Calculated properties

With HSE06@PBE, we obtain for the B1 LiCl(110) surface (film 9.1 angstroms in thickness) an electron affinity of 1.4 eV.

Experimentally, SnSSe (alloy, P-3m1) has a band gap of 1.59 eV (nanostructure, diffuse reflectance). Calculations on a 2D form of SnSSe [P3m1] (3 monolayers) with HSE06@PBE yield a computed band gap of 1.3 eV.

With PBEsol, we obtain for the (101) surface of Hf2Ga [I4/mcm] (6.2 Å film) a density of states within about 0.2 eV of the Fermi level of 0.813 states/eV per atom.

Calculations on a neutral Ga interstitial in Ga2Al3AsSb4 [Cm] (30-atom cell) with PBE+D3(BJ) (remark: doubtful) yield a net spin moment of the cell of 0.341 μB and a largest spin moment on one atom of 0.015 μB.

With r2SCAN, we obtain for the Ba2CaMoO6(110) surface [Fm-3m] (film 8.8 angstroms in thickness) a mean distance to the nearest neighbour of 2.119 Å, a distance between the film's outermost nuclei of 8.465 Å and a shortest distance between two atoms of 1.786 Å.

With PBE, we obtain for a (001)-cut slab of ScS (~8 Å thick, outermost Sc replaced by Y) a work function of 2.7 eV.

Calculations on the (11-20) surface of 3R-CaSi2 [R-3m] (9.5 Å film) with vdW-DF yield a work function of 3.6 eV.

Experiment gives TiO2 (P42/mnm) a volume of 10.39 Å³/atom (diffraction). With PBEsol, we obtain for TiO2 [P3121] a volume of 20 Å³ per atom.

With PBEsol, we obtain for ordered Ga0.8Al0.2P [R3m] a volume of 20 Å³ per atom.

With PBE, we obtain for the (010) surface of W4Mo [Fmmm] (9.0 Å film) a density of states within about 0.2 eV of the Fermi level of 0.811 states/eV per atom.

With r2SCAN, we obtain for neutral Fe_S in szomolnokite (H2FeSO5) (36-atom simulation cell) (remark: not the ground state) a net spin moment of the cell of 24 μB and a largest spin moment on one atom of 4.105 μB.

With PBEsol, we obtain for Cl_O (next to 2 Zr) in Ba2ZrNbO6 [P4/mmm] (16.7% Cl substitution) a lattice constant c of 8.097 Å, a mean distance from the doped site to its 2 nearest neighbours of 2.489 Å and a change in volume per atom of 17.99 %.

Calculations on Ni3C [R-3c] with PBE yield a density of states within about 0.4 eV of the Fermi level of 0.588 states/eV per atom.

With rigid-ion Morse (force field), we obtain for Si3GeO8 [P3] a volume of 18 Å³ per atom.

With vdW-DF, we obtain for the fluorite-type CoSi2(111) surface (film 15.5 angstroms in thickness) (remark: doubtful: it includes the strain energy of another functional's geometry) a surface energy of 1.3 J/m².

Calculations on CuAgAl2S4 [I-4] with PBE yield a volume of 20 Å³ per atom.